Calculated properties

At the r2SCAN+U level, NiCo2F6 in P42/mnm (remark: without LO-TO splitting) shows a highest phonon wavenumber at q = 0 (without LO–TO splitting) of 523 cm⁻¹.

According to r2SCAN+U, MgNiGe2O6 in C2/c (remark: without LO-TO splitting) has a highest phonon wavenumber at q = 0 (without LO–TO splitting) of 887 cm⁻¹.

At the r²SCAN level, sodium tetrathiostannate (Na4SnS4) in P-421c (remark: without LO-TO splitting) shows a highest phonon wavenumber at q = 0 (without LO–TO splitting) of 347 cm⁻¹.

At the r2SCAN+U level, Ca6Co3FeO12 in C2 (remark: without LO-TO splitting) shows a highest phonon wavenumber at q = 0 (without LO–TO splitting) of 657 cm⁻¹.

According to r²SCAN, Cs2H6TeO6Cl2 in P21/c (remark: without LO-TO splitting) has a highest phonon wavenumber at q = 0 (without LO–TO splitting) of 3478 cm⁻¹.

At the r²SCAN level, tetragonal potassium azide (remark: without LO-TO splitting) shows a highest phonon wavenumber at q = 0 (without LO–TO splitting) of 2109 cm⁻¹. Experimentally, it has a highest zone-centre phonon of 2030 cm⁻¹ (powder, IR spectroscopy).

At the r2SCAN+rVV10 level, C5H4MnN2O5 in P21 (remark: without LO-TO splitting) shows a highest phonon wavenumber at q = 0 (without LO–TO splitting) of 3495 cm⁻¹.

According to r²SCAN, HgAl2S4 in Fd-3m (remark: without LO-TO splitting) has a highest phonon wavenumber at q = 0 (without LO–TO splitting) of 433 cm⁻¹.

At the r²SCAN level, AlF3 in P4/mbm (remark: without LO-TO splitting) shows a highest phonon wavenumber at q = 0 (without LO–TO splitting) of 767 cm⁻¹.

At the r2SCAN+rVV10 level, SrIn2Se4 in Cccm (remark: without LO-TO splitting) shows a highest phonon wavenumber at q = 0 (without LO–TO splitting) of 251 cm⁻¹.

According to r2SCAN+U, VP2O7 in P21 (remark: without LO-TO splitting) has a highest phonon wavenumber at q = 0 (without LO–TO splitting) of 1257 cm⁻¹.

According to r²SCAN, Li4SrP2 in R-3m (remark: without LO-TO splitting) has a highest phonon wavenumber at q = 0 (without LO–TO splitting) of 453 cm⁻¹.

At the r2SCAN+rVV10 level, HgBeTe2 in I-42d (remark: without LO-TO splitting) shows a highest phonon wavenumber at q = 0 (without LO–TO splitting) of 458 cm⁻¹.

According to r²SCAN, PrIr2Ge2 in P4/nmm (remark: without LO-TO splitting) has a highest phonon wavenumber at q = 0 (without LO–TO splitting) of 271 cm⁻¹.

According to r²SCAN, Ti6Ge5 in Ibam (remark: without LO-TO splitting) has a highest phonon wavenumber at q = 0 (without LO–TO splitting) of 379 cm⁻¹.

At the r²SCAN level, MoSI in F-43m (remark: without LO-TO splitting) shows a highest phonon wavenumber at q = 0 (without LO–TO splitting) of 451 cm⁻¹.

At the r2SCAN+rVV10 level, Cs3Ac3ThSe8 in R-3m (remark: without LO-TO splitting) shows a highest phonon wavenumber at q = 0 (without LO–TO splitting) of 167 cm⁻¹.

At the r²SCAN level, Sr3AgPtO6 in R-3c (remark: without LO-TO splitting) shows a highest phonon wavenumber at q = 0 (without LO–TO splitting) of 594 cm⁻¹.

According to r2SCAN+U, ErMn2O5 in Pbam (remark: without LO-TO splitting) has a highest phonon wavenumber at q = 0 (without LO–TO splitting) of 726 cm⁻¹.

According to r²SCAN, AgSc(SO4)2 in C2/m (remark: without LO-TO splitting) has a highest phonon wavenumber at q = 0 (without LO–TO splitting) of 1265 cm⁻¹.

At the r2SCAN+rVV10 level, LiC3O3N3H3Cl in R3m (remark: has imaginary modes; without LO-TO splitting) shows a highest phonon wavenumber at q = 0 (without LO–TO splitting) of 3201 cm⁻¹.

According to r²SCAN, CsCaP3O9 in Pnma (remark: without LO-TO splitting) has a highest phonon wavenumber at q = 0 (without LO–TO splitting) of 1353 cm⁻¹.

At the r²SCAN level, NbIr3 in Pm-3m (remark: without LO-TO splitting) shows a highest phonon wavenumber at q = 0 (without LO–TO splitting) of 169 cm⁻¹.

According to r²SCAN, Cs3Bi(PO4)2 in P-3m1 (remark: has imaginary modes; without LO-TO splitting) has a highest phonon wavenumber at q = 0 (without LO–TO splitting) of 1101 cm⁻¹.

At the r2SCAN+rVV10 level, NH4AgWS4 in I-4 (remark: has imaginary modes; without LO-TO splitting) shows a highest phonon wavenumber at q = 0 (without LO–TO splitting) of 3363 cm⁻¹.

According to r²SCAN, Al3O3N in Pnma (remark: without LO-TO splitting) has a highest phonon wavenumber at q = 0 (without LO–TO splitting) of 926 cm⁻¹.

According to r²SCAN, Sr4(CN2)N2 in Pnma (remark: without LO-TO splitting) has a highest phonon wavenumber at q = 0 (without LO–TO splitting) of 2031 cm⁻¹.

According to r²SCAN, rubidium hexafluoroarsenate (RbAsF6) in R-3 (remark: without LO-TO splitting) has a highest phonon wavenumber at q = 0 (without LO–TO splitting) of 676 cm⁻¹.

According to r²SCAN, La4O4Se2S in Amm2 (remark: without LO-TO splitting) has a highest phonon wavenumber at q = 0 (without LO–TO splitting) of 477 cm⁻¹.

According to r²SCAN, Ca3Si2O7 in P21/c (remark: without LO-TO splitting) has a highest phonon wavenumber at q = 0 (without LO–TO splitting) of 1050 cm⁻¹.

According to r²SCAN, half-Heusler ZrRhBi (remark: without LO-TO splitting) has a highest phonon wavenumber at q = 0 (without LO–TO splitting) of 192 cm⁻¹.

At the r2SCAN+rVV10 level, Ba3SrCa2S6 in C2/m (remark: without LO-TO splitting) shows a highest phonon wavenumber at q = 0 (without LO–TO splitting) of 251 cm⁻¹.